Computed values

Compound & Symmetry & System & Method & Remark & Calculated VBM–CBM gap [eV] & experiment \\
\hline
La$_{24}$MnTi$_{7}$O$_{48}$ & Cm, No. 8 & - & hybrid DFT (HSE06) & - & 1.59 & - \\
orthorhombic ZnGeN$_{2}$ & - & - & r2SCANh & - & 3.13 & band gap = 3.42 eV (powder) \\
BaSrLa$_{4}$Be$_{2}$O$_{10}$ & P2$_{1}$, No. 4 & - & hybrid DFT (HSE06) & - & 5.29 & - \\
Li$_{4}$Ag$_{4}$Au & I4/mmm, No. 139 & - & DFT (r2SCAN) & - & 0.00 & - \\
CeHf$_{3}$O$_{8}$ & P-1, No. 2 & - & hybrid DFT (HSE06) & - & 4.06 & - \\
AgIrS$_{2}$ & P2$_{1}$/m, No. 11 & - & DD-r2SCANH with spin-orbit coupling & - & 1.63 & - \\
Fe3Ga2Ge4 & Cm & no spin & DFT (r2SCAN) & - & 0.00 & - \\
Ce$_{4}$Te$_{3}$ & I-43d, No. 220 & - & r2SCAN+rVV10 & - & 0.00 & - \\
Mg$_{3}$TeO$_{6}$ & R-3, No. 148 & - & hybrid DFT (HSE06) & - & 5.23 & - \\
chalcopyrite CuAlSe$_{2}$ & - & - & HSE06+D3 & - & 2.48 & band gap = 2.67 eV (chalcopyrite, 298 K) \\
Ag$_{15}$PbCdIn$_{15}$Se$_{16}$S$_{16}$ & C2, No. 5 & nonmagnetic calculation & HSEsol & - & 0.82 & - \\
BaPb$_{3}$Te$_{4}$ & R-3m, No. 166 & - & HSE06 with spin-orbit coupling & - & 0.65 & - \\
TmGaS$_{3}$ & Ama2, No. 40 & - & HSE06+D3 & 4f levels left out & 2.83 & - \\
La$_{24}$ScTi$_{7}$O$_{48}$ & Cm, No. 8 & - & hybrid DFT (HSE06) & - & 1.27 & - \\
Sn$_{2}$(PO$_{4}$)Cl & Ama2, No. 40 & - & hybrid DFT (HSE06) & - & 3.52 & - \\
Hg$_{27}$S$_{26}$Br & F-43m, No. 216 & - & hybrid DFT (HSE06) & - & 0.00 & - \\
MgBeTe$_{2}$ & I-42d, No. 122 & - & hybrid DFT (HSE06) & - & 2.86 & - \\
SrCd$_{15}$Zn$_{16}$Se$_{32}$ & I-4m2, No. 119 & - & HSEsol & - & 1.79 & - \\
NaHoO$_{2}$ & C2/c, No. 15 & - & hybrid DFT (HSE06) & 4f levels left out & 5.95 & - \\
Pd8Pt7RuF48 & R-3 & - & r2SCAN0 & - & 3.54 & - \\
CsY$_{3}$O$_{5}$ & Pnma, No. 62 & - & r2SCAN+rVV10 & - & 4.48 & - \\
In24SbAs7O56 & C2 & - & DFT (r2SCAN) & - & 1.49 & - \\
HfPt$_{6}$Pb & P4/mmm, No. 123 & - & DFT (r2SCAN) & - & 0.00 & - \\
TmAgTe2 & P-3m1, trigonal & - & hybrid DFT (HSE06) & 4f levels left out & 1.18 & - \\